Simulation summary

Q: What does HSE give for rhombohedral Ge2LaRu in R-3m (at the lattice parameters of LaNiGe2) (remark: without LO-TO splitting)?
A: The highest Γ-point phonon frequency is 262 1/cm.

In the lab, Te (crystalline tellurium, P3121) at ambient pressure shows a highest zone-centre phonon of 142 cm⁻¹ (Raman scattering).
Task: estimate the r²SCAN result for Te in P3121 (at 1.5 GPa) (remark: without LO-TO splitting).
Answer: highest Γ-point phonon frequency 137 1/cm

Task: estimate the GGA-PBEsol result for trigonal Ge2InTe3 in P-3m1 (remark: without LO-TO splitting).
Answer: highest Γ-point phonon frequency 155 1/cm

Measurements on unstrained BP (zinc blende, F-43m) find a highest zone-centre phonon of 794 cm⁻¹ (300 K, Raman scattering).
Q: What does GGA-PBEsol give for zinc-blende BP in F-43m (-2.4% uniaxial strain along [001], other dimensions held) (remark: without LO-TO splitting)?
A: The highest Γ-point phonon frequency is 831 1/cm.

Task: estimate the r²SCAN result for tetragonal AgAl2AsTe2 in I-4m2 (remark: without LO-TO splitting).
Answer: highest Γ-point phonon frequency 368 1/cm

Task: estimate the GGA-PBEsol result for monoclinic AsCd2Sb3Sn2 in C2 (uniaxial ε_[100] = +3%, ε_⊥ = 0) (remark: without LO-TO splitting).
Answer: highest Γ-point phonon frequency 193 1/cm

Task: estimate the r²SCAN result for cubic HfV2 in Fd-3m (on the lattice of TaV2) (remark: without LO-TO splitting).
Answer: highest Γ-point phonon frequency 293 1/cm

Task: estimate the HSE12s result for cubic NiSiTa in F-43m (P = 10 GPa) (remark: without LO-TO splitting).
Answer: highest Γ-point phonon frequency 341 1/cm

Task: estimate the optPBE-vdW result for MgCoGe in P4/nmm (+1.5% biaxial strain in the (001) plane) (remark: without LO-TO splitting).
Answer: highest Γ-point phonon frequency 270 1/cm

Q: What does HSE give for GeCu2O4 in C2/c (remark: without LO-TO splitting)?
A: The highest Γ-point phonon frequency is 814 1/cm.

Task: estimate the SOGGA11 result for cubic AuIn2 in Fm-3m (uniaxial [110] strain of -0.75%) (remark: without LO-TO splitting).
Answer: highest Γ-point phonon frequency 124 1/cm

Task: estimate the DFT-LDA result for trigonal Ge2MnSeTe2 in P3m1 (remark: not the ground state; without LO-TO splitting).
Answer: highest Γ-point phonon frequency 181 1/cm

Task: estimate the MACE-MPA-0 (machine-learned potential) result for tetragonal Hg4Se4SnTe in I-4m2 (remark: without LO-TO splitting).
Answer: highest Γ-point phonon frequency 136 1/cm

Q: What does MACE-MPA-0 (machine-learned potential) give for tetragonal CaCoFeP2 in I-4m2 (at the lattice parameters of BaFeCoP2) (remark: without LO-TO splitting)?
A: The highest Γ-point phonon frequency is 337 1/cm.

Q: What does GGA-PBEsol give for monoclinic lithium metagermanate (Li2GeO3) in Cc (remark: without LO-TO splitting)?
A: The highest Γ-point phonon frequency is 774 1/cm.

Measurements on FeSi (cubic, P213) find a highest zone-centre phonon of 466 cm⁻¹ (single crystal, 20 K, infrared reflectivity with Kramers-Kronig analysis).
Task: estimate the GGA-PBEsol result for B2 iron monosilicide (remark: without LO-TO splitting).
Answer: highest Γ-point phonon frequency 326 1/cm

Q: What does GGA-PBEsol give for orthorhombic Co4NbTa4W2Zr in Amm2 (-0.75% biaxial strain parallel to (001)) (remark: without LO-TO splitting)?
A: The highest Γ-point phonon frequency is 344 1/cm.

Q: What does PET-MAD-S 1.6 (machine-learned potential) give for Ir6SiGe in I-42m (+0.75% uniaxial strain along [001]) (remark: without LO-TO splitting)?
A: The highest Γ-point phonon frequency is 374 1/cm.

Task: estimate the GGA-PBEsol result for trigonal Ga3InNSb3 in P3m1 (remark: without LO-TO splitting).
Answer: highest Γ-point phonon frequency 576 1/cm

Q: What does r²SCAN give for cubic Lu3MgO in Pm-3m ((111) biaxial strain, ε_∥ = +3%, ε_⊥ = 0) (remark: without LO-TO splitting)?
A: The highest Γ-point phonon frequency is 316 1/cm.

Q: What does MACE-MPA-0 (machine-learned potential) give for tetragonal Ni2PdTl in P4/mmm (remark: without LO-TO splitting)?
A: The highest Γ-point phonon frequency is 188 1/cm.

Task: estimate the DFT-LDA result for hexagonal Ca2GeSiZn2 in P-6m2 (remark: without LO-TO splitting).
Answer: highest Γ-point phonon frequency 323 1/cm

Q: What does MACE-MPA-0 (machine-learned potential) give for tetragonal SiTiZn2 in P4/mmm (+1% biaxial strain parallel to (001)) (remark: without LO-TO splitting)?
A: The highest Γ-point phonon frequency is 283 1/cm.

Q: What does HSE03 give for BaNi in P63/mmc (remark: without LO-TO splitting)?
A: The highest Γ-point phonon frequency is 209 1/cm.